With GGA-PBEsol, we obtain for trigonal NbAlC2 (P3m1) a bulk modulus of 191 GPa.

With PET-OMAD-S (machine-learned potential), we obtain for NbMo3 (Fm-3m) a bulk modulus of 234 GPa.

With r2SCAN meta-GGA, we obtain for tetragonal Au2CuAl (I-4m2) a bulk modulus of 154 GPa.

With GGA-PBEsol, we obtain for hexagonal RuAl (P63/mmc) a bulk modulus of 205 GPa. Experiment gives RuAl (Pm-3m) a bulk modulus of 208 GPa (polycrystal, experimental column of Table 8).

Calculations on rock-salt NbC with GGA-PBE yield a bulk modulus of 302 GPa. Measurements on it find a bulk modulus of 320 GPa (298 K, isothermal).

Calculations on ScMg (Pm-3m) (on the lattice of ScAg) with DFT-LDA yield a bulk modulus of 91 GPa.

Calculations on C (Fd-3m) with DFT-LDA yield a bulk modulus of 464 GPa. In experiments on it, the bulk modulus is 443 GPa (diamond).

Calculations on tetragonal HfPd2Si2 (I4/mmm) with PET-OMAD-S (machine-learned potential) (remark: doubtful: the cell is unstable against strain in DFT) yield a bulk modulus of 175 GPa.

With GGA-PBEsol, we obtain for rhombohedral LiAg (R-3m) a bulk modulus of 50 GPa.

Calculations on NaTiS2 (R-3m) with GGA-PBEsol yield a bulk modulus of 68 GPa.

Calculations on hexagonal Ta2NbN3 (P-6m2) with PET-MAD-S 1.6 (machine-learned potential) yield a bulk modulus of 276 GPa.

With PET-OMAD-S (machine-learned potential), we obtain for rhombohedral ZrVN2 (R-3m) a bulk modulus of 271 GPa.

Calculations on pyrite-type PdSb2 with GGA-PBEsol yield a bulk modulus of 103 GPa.

Calculations on rhombohedral BAlSb2 (R3m) with PET-OMAD-S (machine-learned potential) yield a bulk modulus of 65 GPa.

Calculations on C15 KBi2 with PET-OMAD-S (machine-learned potential) yield a bulk modulus of 30 GPa.

With GGA-PBEsol, we obtain for cubic LiPd2Sn (Fm-3m) a bulk modulus of 126 GPa.

With GGA-PBE, we obtain for rock-salt KBr a bulk modulus of 14 GPa. Experimentally, it has a bulk modulus of 15.39 GPa (NaCl structure, 298 K, from single-crystal elastic constants).

Calculations on B1 PbSe (at a pressure of 4 GPa) with GGA-PBEsol yield a bulk modulus of 71 GPa. Measurements on PbSe (rock salt, Fm-3m) find a bulk modulus of 47.9 GPa (298 K, high-pressure neutron powder diffraction).

Calculations on zircon-type YAsO4 (I41/amd) with GGA-PBEsol yield a bulk modulus of 135 GPa. In the lab, YAsO4 (I41/amd) shows a bulk modulus of 142 GPa (zircon, powder, 300 K, high-pressure XRD).

With GGA-PBEsol, we obtain for tetragonal KInTe2 (I4/mcm) a bulk modulus of 19 GPa.

With GGA-PBEsol, we obtain for cubic NaSbF6 (Fm-3m) a bulk modulus of 23 GPa.

With GGA-PBEsol, we obtain for zinc-blende ZnS a bulk modulus of 81 GPa. Measurements on ZnS (F-43m) find a bulk modulus of 76.5 GPa (sphalerite).

With GGA-PBE, we obtain for cubic CsNa3F4 (Pm-3m) a bulk modulus of 31 GPa.

Calculations on cubic ZnO (F-43m) (at a pressure of 3 GPa) with GGA-PBEsol yield a bulk modulus of 160 GPa. Experiment gives ZnO (wurtzite, P63mc) at ambient pressure a bulk modulus of 142.4 GPa.

With PET-OMAD-S (machine-learned potential), we obtain for TaV2B6 (R-3m) a bulk modulus of 262 GPa.

With GGA-PBEsol, we obtain for cubic BeTe (F-43m) (biaxial ε_∥ = +0.8%, (001) plane) a bulk modulus of 59 GPa. When unstrained BeTe (zinc blende (B3), F-43m) is measured, the bulk modulus is 66.8 GPa (powder, 300 K).

Calculations on rock-salt RbCl (at a pressure of 0.5 GPa) with GGA-PBEsol yield a bulk modulus of 19 GPa. In experiments on RbCl (rock salt, Fm-3m) at ambient pressure, the bulk modulus is 16.21 GPa (single crystal, 295 K, adiabatic, ultrasonic pulse).

Calculations on Sc2GaN3 (P-3m1) with GGA-PBEsol yield a bulk modulus of 217 GPa.

With r2SCAN meta-GGA, we obtain for tetragonal IrCuAl2 (P4/mmm) a bulk modulus of 185 GPa.

Calculations on M'-YTaO4 (P2/c) with PET-OMAD-S (machine-learned potential) yield a bulk modulus of 148 GPa.

With PET-OMat-S (machine-learned potential), we obtain for tetragonal ZrTaC2 (P4/mmm) a bulk modulus of 266 GPa.

With GGA-PBEsol, we obtain for alpha-Tl (at a pressure of 2 GPa) a bulk modulus of 47 GPa. When Tl (hcp, P63/mmc) at ambient pressure is measured, the bulk modulus is 35.9 GPa.